DFT results

Crystal; Space group; Case; Functional; Remark; Result; experimental value
AlIrRuTi; #216; -; r2SCAN meta-GGA; -; calculated E_gap 0.3 eV; -
Pt6Co2B; #225; -; r2SCAN meta-GGA; -; cell volume per atom 14 Å^3/atom; -
GaCdAgTe3; #8; (100) surface plane; r2SCAN+rVV10; may be polar; γ_surf 0.4 J m-2; -
V2CaO6; #12; -; r2SCAN+U; -; formation energy per atom -2.7 eV per atom; formation enthalpy = -2329 kJ/mol (298 K, Kubaschewski's thermochemical tables)
CuGe64; #166; (10-11) surface plane; RPBE; -; RPBE-calculated hydrogen adsorption energy ΔE_H* -0.42 eV; -
V2BeO6; #2; -; r2SCAN+U; -; "theoretical density 2.56 g/cm³; decomposition energy (negative if stable) 26 meV atom⁻¹"; -
Li2VO4H; #4; -; r2SCAN+D4; -; incompressibility 56 GPa; -
Tl2TeO3; #50; -; HSE06 hybrid DFT; -; "calculated Eg^dir 2.91 eV; bandgap calculated with spin–orbit coupling (SOC) 2.83 eV"; -